DFT results

* Cs2MgPb in Cmcm, neutral Pb-on-Mg antisite, 32-atom cell, from the pure elements: r2SCAN+SOC (remark: doubtful: it includes the strain energy of another functional's geometry) defect formation energy -0.05 eV
* InPdPtLa(11-20) surface in P-6m2, #187, 6.9-Å-thick slab: DFT-PBEsol surface energy 1.18 J/m²
* ZnBr2 in I-42d: DFT-r2SCAN calculated band gap 3.89 eV
* InMnV6 in Pm-3, #200, neutral Va_Mn center, 32-site supercell, all Δμ = 0 relative to the elemental phases: DFT-HSE06 (remark: doubtful: it includes the strain energy of another functional's geometry) defect formation energy 1.14 eV
* Nb2SrO6 in C2/m, #12, S_O center (site 1 of 3), 1-in-18 replacement: DFT-HSE06 calculated widest gap near the Fermi level 3.913 eV, calculated gap between filled and empty levels 3.913 eV [measured: undoped Nb2SrO6 (P21/c): band gap = 4.18 eV (powder, UV-vis diffuse reflectance absorption edge)]
* Mo3Nb2Ta(010) surface in Amm2, #38, 8.0-Å-thick slab: DFT-r2SCAN density of states within about 0.2 eV of the Fermi level 0.948 states/eV per atom
* AlGaAg2Y(100) surface in P4/nmm, #129, 8.3-Å-thick slab: DFT-PBEsol surface energy 1.33 J/m²
* cattierite (CoS2): DFT-PBEsol net moment 0.28 μB per atom [measured: saturation moment per atom = 0.3 μB (cubic pyrite)]